At the DFT (r2SCAN) level, caesium hexafluorotitanate in P3̄m1, No. 164 shows a volume per atom of 18 Å³/atom. When it is measured, the volume is 18.59 Å³/atom (295 K, diffraction).

According to PBE+U, CsGe₃O₉V in P6̄c2, No. 188 has a volume per atom of 16 Å³/atom.

At the RPBE level, NiSi2 in Fm-3m shows a volume per atom of 14 Å³/atom. In the lab, it shows a volume of 13.17 Å³/atom (diffraction).

At the MACE-MPA-0 (machine-learned potential) level, Co₂Fe₃Ni in P4/mmm, No. 123 shows a volume per atom of 12 Å³/atom.

According to MACE-MPA-0 (machine-learned potential), Ru2Co3Au3 in P4mm (-1% uniaxial strain along [100]) has a volume per atom of 15 Å³/atom.

According to PET-OMat-S (machine-learned potential), AgIn in Fd-3m has a volume per atom of 22 Å³/atom.

According to DFT (PBE), AgBrClLi in P3m1, No. 156 has a volume per atom of 26 Å³/atom.

At the DFT (PBE) level, EuSe₂Sr in P4/mmm, No. 123 shows a volume per atom of 30 Å³/atom.

At the GFN1-xTB (tight binding) level, Ge3Si in P-4m2 shows a volume per atom of 24 Å³/atom.

According to DFT (PBEsol), sodium lanthanum sulfide in I4₁/amd, No. 141 has a volume per atom of 25 Å³/atom.

At the PET-OMat-S (machine-learned potential) level, MgS in F-43m shows a volume per atom of 23 Å³/atom. Experimentally, MgS (Fm-3m) has a volume of 17.61 Å³/atom (diffraction).

At the DFT (PBEsol) level, As₄CHf₄ in I4/mmm, No. 139 shows a volume per atom of 25 Å³/atom.